Calculated properties

In experiments on bulk PbF2 (Fm-3m), the band gap is 5.84 eV (298 K, reflectance). At the HSE06@PBE level, a (111) slab of beta-PbF2 (6.8 Å thick layer) shows a calculated E_g^dir of 6.015 eV.
At the DFT-LDA level, Si3GeS4Se4 (space group P1, No. 1) shows a ΔE_f of -0.48 eV/atom.